First-principles data

graphite (C) [P63/mmc], freestanding sheet, 4L / DFT (r2SCAN) / work function: 4.38 eV [measured: C (graphene, P63/mmc): work function 4.6 eV (monolayer)]
gamma''-Ni3Nb, (100) surface plane, 7.2 Å thick layer / vdW-DF-C09 / work function: 4.33 eV
hcp Ag [P63/mmc], (0001) surface, 4.7 Å film / WC (remark: doubtful: the k-mesh, or the interpolation on it, may be too coarse) / work function: 4.78 eV [measured: Ag (fcc, Fm-3m): work function 4.3 eV]
tetragonal MoWN [I-4m2], (100) surface plane, 4.2 Å thick layer / DFT-PBEsol / work function: 4.16 eV
RbRu2Ge2 [Fddd], (010) surface, 8.0 Å film / DFT-PBE / work function: 3.52 eV
cubic NiMoSi [F-43m], (110) surface plane, 9.9 Å thick layer / DFT-PBE / work function: 4.76 eV
tetragonal GeAs, (100) surface plane, 13.1 Å thick layer / AM05 / work function: 4.73 eV
monoclinic ordered W0.5Mo0.5 [P21/m], (001) surface plane, 20.5 Å thick layer / DFT (r2SCAN) / work function: 4.33 eV
TaWN2 [P3m1], (11-20) surface, 7.6 Å film / DFT (r2SCAN) / work function: 3.80 eV
monoclinic ordered NbAs1.5P0.5 [C2/m], (100) surface plane, 9.2 Å thick layer / DFT-PBE / work function: 4.75 eV
tetragonal SnSrP [P4/nmm], (100) surface plane, 6.5 Å thick layer / DFT-PBEsol / work function: 3.33 eV
monoclinic VHfSe4 [P2/m], freestanding sheet, 1-layer / DFT-PBEsol / work function: 5.45 eV